Computed values

Experiment gives Cs2ReCl6 (Fm-3m) a volume of 29.96 Å³/atom (diffraction). According to DFT (PBE), cubic cesium hexachlororhenate(IV) [Fm-3m] has an average volume per atom of 32.7 Å³ per atom. According to r2SCAN+rVV10, hexagonal Sb2GaP3 [P-6m2] has an average volume per atom of 24.7 Å³ per atom. According to DFT-LDA, trigonal FeBN2 [P-3m1] (under an applied pressure of 4 GPa) has an average volume per atom of 8.8 Å³ per atom. According to DFT (PBEsol), monoclinic BST 50/50 [Cm] (-1.5% strain applied along the [010] axis) has an average volume per atom of 12.2 Å³ per atom. According to DFT (PBE), orthorhombic FeCoPtNi [Pmmm] (biaxial ε∥ = -1%, (001) plane) has an average volume per atom of 12.4 Å³ per atom. At the PET-MAD-S 1.6 (machine-learned potential) level, W3MoO12 [P4mm] (+0.75% biaxial strain in the (001) plane) shows an average volume per atom of 14.1 Å³ per atom. According to PBE+D3(BJ), orthorhombic Ta3WS8 [Imm2] (biaxial ε∥ = -2.4%, (010) plane) has an average volume per atom of 17.4 Å³ per atom. Experimentally, SiO2 (P3221) has a volume of 13.03 Å³/atom (diffraction). According to non-SCC DFTB (tight binding), low quartz (silicon(IV) oxide) has an average volume per atom of 12.3 Å³ per atom. At the PBE+D3(BJ) level, trigonal ordered In0.75Ga0.25Se [P3m1] (-1% strain applied along the [0001] axis) shows an average volume per atom of 28.0 Å³ per atom. At the DFT (PBEsol) level, monoclinic ordered GeS0.375Se0.625 [C2/m] (under an applied pressure of 1 GPa) shows an average volume per atom of 20.3 Å³ per atom. Experimentally, unstrained ZrPtSi (Pnma) has a volume of 16.17 Å³/atom (295 K, diffraction). At the MACE-MPA-0 (machine-learned potential) level, orthorhombic ZrPtSi [Pnma] (biaxial ε∥ = +3%, (001) plane) shows an average volume per atom of 17.2 Å³ per atom. Experimentally, LuAuSn (F-43m) at ambient pressure has a volume of 23.58 Å³/atom (diffraction). At the WC level, hexagonal LuAuSn [P63mc] (under an applied pressure of 6 GPa) shows an average volume per atom of 21.0 Å³ per atom. At the DFT (PBEsol) level, monoclinic La2PtAuAl6 [Cm] (under an applied pressure of 2 GPa) shows an average volume per atom of 19.9 Å³ per atom. According to PET-MAD-S 1.6 (machine-learned potential), tetragonal Pb2SbCl [P4/mmm] has an average volume per atom of 31.8 Å³ per atom. Measurements on unstrained Ta (Im-3m) find a volume of 18.01 Å³/atom (diffraction). At the TPSS level, bcc elemental tantalum (biaxial ε∥ = +1.5%, (110) plane) shows an average volume per atom of 18.2 Å³ per atom. As measured, PbTe (Fm-3m) has a volume of 33.60 Å³/atom (diffraction). At the DFT (PBE) level, rock-salt lead monotelluride [Fm-3m] shows an average volume per atom of 35.7 Å³ per atom.